Computed values

At the PET-OMat-S (machine-learned potential) level, NiCu₄ in I4/mmm shows an atomic volume of 11.5 Å^3/atom.

At the PBEsol level, Ga₂AlPAs₂ in P3m1 shows an atomic volume of 21.9 Å^3/atom.

At the PBEsol level, HfPt₂ in I4/mmm shows an atomic volume of 16.9 Å^3/atom.

At the PBEsol level, CdZn₂HgSe₃Te in Cm (Cm atomic arrangement with 50% mixed pairs) shows an atomic volume of 26.8 Å^3/atom.

At the r²SCAN level, Ba4NiBiO8 in Cmmm (+3% uniaxial strain along [001]) shows an atomic volume of 16.3 Å^3/atom.

At the GAM level, BaIrAlO6 in P-31c shows an atomic volume of 14.7 Å^3/atom.

In experiments on unstrained Ba4Ta2O9 (P63/m), the volume is 17.83 Å³/atom (diffraction). At the PBEsol level, Ba₄Ta₂O₉ in P6₃/m (-2.4% strain applied along the [1-100] axis) shows an atomic volume of 17.2 Å^3/atom.

At the PBEsol level, Ni3Sb2 in Ibam shows an atomic volume of 15.4 Å^3/atom.

At the PBEsol level, AgGaOS in P2₁/c shows an atomic volume of 17.8 Å^3/atom.

At the rev-vdW-DF2 level, Pd₃InSn₂ in P4mm shows an atomic volume of 19.0 Å^3/atom.

According to r²SCAN, SrIr₂In₉ in P6/mmm has an atomic volume of 24.5 Å^3/atom.

At the PBEsol level, Ge6SSe4Te in Cm shows an atomic volume of 22.1 Å^3/atom.

At the r²SCAN level, MoRh₂Pt in Pmm2 shows an atomic volume of 14.5 Å^3/atom.

At the PET-MAD-S 1.6 (machine-learned potential) level, Au2SnSb in P4/mmm (-0.8% uniaxial strain along [110]) shows an atomic volume of 23.2 Å^3/atom.

At the PET-OMat-S (machine-learned potential) level, Au₃NiSn₃ in R-3 shows an atomic volume of 20.7 Å^3/atom.

At the SevenNet-l3i5+D3(BJ) (machine-learned potential) level, strontium scandate (SrSc₂O₄) in Ama2 shows an atomic volume of 16.9 Å^3/atom.

According to PET-OMat-S+D3(BJ) (machine-learned potential), Ti2Sn2S5Se3 in P3m1 has an atomic volume of 21.7 Å^3/atom.

According to MS0, Sr2FeCuP2 in P-6m2 (remark: not the ground state; doubtful: the cell isn't fully relaxed) has an atomic volume of 21.3 Å^3/atom.

At the PET-OMAD-S (machine-learned potential) level, ZnInF₆ in R-3 (+1.2% strain applied along the [0001] axis) shows an atomic volume of 13.7 Å^3/atom.

At the r²SCAN+rVV10 level, ZnPbO₃ in R32 (R32 atomic arrangement with 57% mixed pairs) shows an atomic volume of 12.2 Å^3/atom.

At the MACE-MPA-0 (machine-learned potential) level, Mn₂FeSn in P4/mmm shows an atomic volume of 14.5 Å^3/atom.

At the rev-vdW-DF2 level, SnPt2SSe5 in P3m1 (+1% biaxial strain in the (0001) plane) shows an atomic volume of 22.0 Å^3/atom.

At the r²SCAN level, Ga4Y3N7 in R3m shows an atomic volume of 14.2 Å^3/atom.

According to MACE-MPA-0+D3(BJ) (machine-learned potential), RhSeSO₈ in Cm (remark: doubtful: it relaxed to a cell whose proportions differ from the given one's by over 8%) has an atomic volume of 15.1 Å^3/atom.

Measurements on Ba3SrNb2O9 (P63/mmc) find a volume of 16.33 Å³/atom (diffraction). At the PBEsol level, Ba₃SrNb₂O₉ in P-3m1 shows an atomic volume of 15.5 Å^3/atom.

At the rMS-RPBEl level, SrZn₆ in P4/mmm shows an atomic volume of 20.3 Å^3/atom.

According to PET-OMat-S (machine-learned potential), Sc₃Ru₂Zn₄ in C2/m has an atomic volume of 17.2 Å^3/atom.

According to r²SCAN, Mg₃GeS₂Se₂ in Cmmm has an atomic volume of 19.7 Å^3/atom.

According to GFN1-xTB (tight binding), SbGa3P4 in P3m1 has an atomic volume of 23.6 Å^3/atom.

According to HSE06, Pb₃Cd₃S₂Se₄ in P-3m1 has an atomic volume of 25.1 Å^3/atom.

According to PBEsol, PdAgSn in P4/nmm has an atomic volume of 18.2 Å^3/atom.

According to BEEF-vdW, MgZn₃Se₂Te₂ in Cmmm has an atomic volume of 23.2 Å^3/atom.